Calculated properties

Formula; Symmetry; Case; Functional; Result; experiment
orthorhombic As1 La1 Te1; Pnma; +3.6% biaxial strain in the (001) plane; r²SCAN; "unit-cell parameter a 8.220 Å; unit-cell edge length b 4.350 Å; c-axis length 10.15 Å; D_calc 6.251 g/cm^3; average nearest-neighbour interatomic distance 3.045 Å; shortest La–X distance (X in the first shell) 3.164 Å"; As1 La1 Te1 (Pnma): a = 7.835, b = 4.172, c = 10.299 Å (153 K, on the paper's own axes)
Rb2FeP2O7; P-421m; -; PBE+U; "unit-cell parameter a 8.261 Å; c-axis length 5.949 Å"; -